Computed values

Crystal  Symmetry  Case  Method  Remark  Result  observed
Pt2AgGa  I4/mmm  -  WC  -  cell volume per atom 15.3 Å³/atom  -
MgYCu4  F-43m  -  MS-B86bl  -  density of states within about 0.2 eV of the Fermi energy 0.434 states/eV per atom  -
In2Ga2Se3Te  Cm  +2% biaxial strain in the (100) plane, other dimensions held  TASK  -  calculated direct gap Eg,dir 1.244 eV  -
Au2PtIn  I4/mmm  -  PET-MAD-S 1.6 (machine-learned potential)  -  cell volume per atom 17.7 Å³/atom  -
In3BN3P  P3m1  -1% biaxial strain in the (11-20) plane  AM05  -  calculated E_gap 0.00 eV  -
Nb3RuCN3  Pm  -  optPBE-vdW  -  cell volume per atom 11.0 Å³/atom  -
InGaO3  R32  -  PBEsol  -  cell volume per atom 11.2 Å³/atom  InGaO3 (P63/mmc): volume = 11.42 Å³/atom (diffraction)
Sc2TeSe3  P1  -1.5% biaxial strain in the (010) plane  r²SCANh  -  calculated E_gap 0.83 eV  -
Ga2AlBN4  P-42m  -  r²SCAN  -  electron effective mass m* 0.29 m_0  -
MoPd4  R-3m  -  MACE-MPA-0 (machine-learned potential)  -  lowest zone-centre optic mode frequency (negative when imaginary) 59.27 cm-1  -
NiGaP  F-43m  -  LDA  -  elastic stiffness c44 44.47 GPa; polycrystalline Poisson's ratio ν (Hill average) 0.396; vL (polycrystal) 5.508 km/s; aggregate shear-wave velocity VS 2.289 km/s; Debye temperature from elastic constants 323.8 K  -
HfNb2Ru3N6  P312  -  r²SCAN-L  -  cell volume per atom 10.5 Å³/atom  -
BaCaAu2AsP  C2/m  -  r²SCAN+SOC  doubtful: it includes the strain energy of another functional's geometry  BaCaAu2As2–BaCaAu2P2 mixing energy (P-3m1 endmembers as reference) -0.333 meV/atom  -
TaTiW6  P4/mmm  -  PBEsol  -  lowest zone-centre optic mode frequency (negative when imaginary) 128.1 cm-1; phonon contribution to the basal-plane electrical resistivity at room temperature 4.522 μΩ cm; c-axis resistivity due to electron-phonon scattering at room temperature 4.500 μΩ cm; electron-phonon mass enhancement parameter λ 0.198; electron mean free path at room temperature 19.80 nm  -
ScAu5  F-43m  -  PBEsol  -  cell volume per atom 18.3 Å³/atom  -
TiPtCu2  I4/mmm  -  LDA  -  cell volume per atom 12.9 Å³/atom  -
InAlN2  Pmn21  +1.6% uniaxial strain along [010]  HSE06  -  calculated direct gap Eg,dir 2.122 eV  Al0.5In0.5N (alloy, wurtzite, P63mc): optical gap = 2.56 eV (film, sputtered on sapphire, degenerate n-type 10^20-10^21 cm-3, Burstein-Moss shifted)
Cd3SSeTe  Cm  -  LDA  -  mh* (harmonic average over directions) 0.120 m_0; VRH shear modulus G 16.62 GPa; isotropic Young's modulus in the Voigt–Reuss–Hill (VRH) scheme 45.27 GPa; polycrystalline Poisson's ratio ν (Hill average) 0.361; vL (polycrystal) 3.686 km/s  -
CdPb3S3Se  R3m  -  SOGGA  -  mh* (harmonic average over directions) 0.641 m_0  -
Sc2TeSe  R3m  -  r²SCAN  -  density of states within about 0.2 eV of the Fermi energy 0.267 states/eV per atom; mean Fermi speed 2.508 10⁵ m/s; relative energy vs. the P63/mmc polymorph 42.55 meV/atom  -
2H-SnS2  P-3m1  -3% biaxial strain in the (0001) plane  r²SCAN+D3(BJ)  -  cell parameter a 3.549 angstrom; unit cell dimension c 6.069 angstrom; ρ 4.587 g cm⁻³; average nearest-neighbor distance 2.539 angstrom; minimum first-shell distance around Sn 2.539 angstrom; distance from tin to the furthest atom in its first coordination sphere 2.539 angstrom  unstrained SnS2 (CdI2 type, P-3m1): a = 3.646, c = 5.88 Å; unstrained SnS2 (P-3m1): density = 4.6 g/cm³ (specific gravity relative to water)
Ca2MgTeO6  C2/m  -  r²SCAN+D3(BJ)-ATM  doubtful  mh* (harmonic average over directions) 1.786 m_0  -
Pt9CdIn2  P-3m1  -  HSE06  -  cell volume per atom 16.0 Å³/atom  -
Pb3SnS4  R-3m  at 6 GPa  PBEsol  without LO-TO splitting  highest-frequency Γ mode without LO–TO splitting 257 cm-1  -